Calculated properties

Formula & Space group & Case & measured & Method & Remark & Result \\
\hline
AlB$_2$Sb$_3$ & Imm2 & - & - & vdW-DF & - & direction-averaged hole mass m$_h$ (harmonic mean) 0.164 m_0; polycrystalline shear modulus in the Voigt-Reuss-Hill approximation 52.05 GPa; modulus of elasticity (Hill average) 123.5 GPa; VRH Poisson's ratio 0.186; estimated Vickers hardness (empirical correlation) 7.859 GPa \\
As$_2$HgO$_6$ & P$\bar{3}$1m & +0.75% biaxial strain in the (0001) plane & - & DFT-PBEsol & - & static dielectric constant κ 13.8 \\
Sn2SiGe3 & P3m1 & +0.75% biaxial strain in the (0001) plane & - & DFT (r2SCAN) & - & strain energy 1.148 meV per atom; average in-plane stress (tensile positive) 1.093 GPa \\
KNaO$_3$Ti & C2/c & +3% uniaxial strain along [010], other dimensions held & - & DFT-PBEsol & - & strain energy 3.364 meV per atom; uniaxial stress (tension positive) 2.703 GPa \\
Co$_2$NiRuSi$_8$ & R3m & - & - & MACE-MPA-0 (machine-learned potential) & - & volume 13.6 Å³ per atom \\
CdLu & Pm$\bar{3}$m & on the lattice of SmCd & - & DFT-PBEsol & - & density of states N(E) averaged over approximately E$_F$ ± 0.2 eV 0.800 states/eV per atom; Fermi-surface average of v$_F$ 5.170 10⁵ m/s \\
fcc cobalt & - & - & Young's modulus = 199.7 GPa (β (fcc), 298 K), C11 = 225 GPa (298 K); Co (P63/mmc): shear modulus = 76.532 GPa & DFT-PBE & - & density of states N(E) averaged over approximately E$_F$ ± 0.2 eV 1.191 states/eV per atom; Fermi-surface average of v$_F$ 3.698 10⁵ m/s; near-E$_F$ spin polarization -74.44 %; polycrystalline shear modulus in the Voigt-Reuss-Hill approximation 100.9 GPa; modulus of elasticity (Hill average) 261.0 GPa; single-crystal elastic constant C11 289.6 GPa \\
MoN$_2$Ti & P$\bar{3}$m1 & - & - & DFT-PBEsol & without LO-TO splitting & maximum zone-center phonon frequency (no LO-TO splitting) 622 cm-1 \\
CdHgSe2 & R3m & - & - & PBE+D3 & - & volume 29.2 Å³ per atom \\
RuCu2Al6 & I4/mmm & at 3 GPa & - & DFT (r2SCAN) & - & volume change -2.557 % \\
Ba$_2$O$_6$TiZr & Pmm2 & at 4 GPa & - & PET-OMat-S+D3(BJ) (machine-learned potential) & - & volume 13.7 Å³ per atom \\
Ag$_3$AuCu$_2$Sn$_2$ & Amm2 & -0.75% biaxial strain in the (001) plane & - & rSCAN & - & density of states N(E) averaged over approximately E$_F$ ± 0.2 eV 0.258 states/eV per atom; average in-plane stress (tensile positive) -0.571 GPa \\
MnAu2 & I4/mmm & - & saturation moment per atom = 1.16 μB (tetragonal, in a saturating field, field-induced ferromagnetic state, extrapolated to infinite field and 0 K, magnetization) & DFT-PBE & - & net spin moment 1.35 μB per atom \\
hcp lutetium & - & - & volume = 29.69 Å³/atom (diffraction) & PET-OMAD-S (machine-learned potential) & - & volume 27.0 Å³ per atom \\
Ni$_4$TiW & C2/m & +1% biaxial strain in the (010) plane & - & DFT-PBE & - & longest W bond length in the first coordination shell 2.718 Å; lattice strain perpendicular to the (010) planes -1.127 % \\
B$_4$N$_3$P & Cm & - & - & optB88-vdW & - & conduction-band effective mass 0.45 m_0 \\